HgCd2ZnTe4 (I-4); PET-MAD-S 1.6 (machine-learned potential); VRH shear modulus G: 15.73 GPa; Young's modulus (Voigt–Reuss–Hill average): 41.79 GPa; C11: 53.37 GPa; C12: 34.04 GPa; C13: 34.34 GPa; C33: 53.02 GPa
pyrite-type palladium dinitride; DFT (PBEsol) (remark: without LO-TO splitting); ω_max(Γ): 1119 cm^-1
Ag3PS4 (Pmn21), +1% biaxial strain in the (001) plane; HSE06 hybrid DFT; unit cell dimension a: 7.829 Å; length of lattice vector b: 6.951 Å; length of lattice vector c: 6.537 Å; crystallographic density Dx: 4.508 g/cm^3; nearest-neighbor distance averaged over all atoms: 2.244 Å; shortest P–neighbor distance in the first coordination shell: 2.048 Å [measured: Ag3PS4 (Pmn21): a = 7.647, b = 6.858, c = 6.506 Å (diffraction, on the paper's own axes)]
calcium wolframate (P2/c, no. 13), -0.8% (100) biaxial strain; AM05; computed Eg: 3.37 eV
Hf4SnPN2 (P-6m2); AM05; DOS within ~0.2 eV of EF: 0.282 states/eV per atom
ZrZn (P4/mmm); BEEF-vdW; E_f: -0.28 eV atom⁻¹
Au1 Bi1 In1 (F-43m, no. 216); HSE06 hybrid DFT; cell volume per atom: 26.6 Å^3/atom
cesium metatantalate (Cmmm, no. 65); SevenNet-0+D3(BJ) (machine-learned potential); cell volume per atom: 15.0 Å^3/atom
Cd3 Pb1 Te4 (Pmm2, no. 25); DFT (PBEsol) (remark: without LO-TO splitting); ω_max(Γ): 148 cm^-1
Li2 P1 Rb1 S2 Se2 (Fmm2, no. 42); PET-OMat-S (machine-learned potential); polycrystalline transverse sound velocity: 2.079 km s⁻¹; θD from the mean sound velocity: 236.6 K
Be2 K1 Li1 Sb2 (P-3m1, no. 164); DFT (PBEsol); hole effective mass mh* harmonically averaged over directions: 0.279 m0; VRH shear modulus G: 24.09 GPa; Young's modulus (Voigt–Reuss–Hill average): 59.62 GPa; C11: 109.2 GPa; C12: 20.13 GPa
Lu3Sb2S (P-3m1); r²SCAN+SOC; DOS within ~0.2 eV of EF: 0.247 states/eV per atom
Lu1 Nb1 S4 (C2/c, no. 15); DFT-LDA (remark: doubtful: it includes the strain energy of another functional's geometry); E_f: -1.39 eV atom⁻¹
Al5 Ta1 Ti2 (Pmmm, no. 47); HSE06 hybrid DFT; cell volume per atom: 15.9 Å^3/atom
Ag2 Rh1 Ti1 (I4/mmm, no. 139); rev-vdW-DF2 (remark: without LO-TO splitting); ω_max(Γ): 226 cm^-1
ordered Mn₂Ga₀.₅Al₀.₅ (Cmmm, no. 65); r2SCAN meta-GGA; lowest zone-center optical phonon frequency (negative if imaginary): 201.6 cm^-1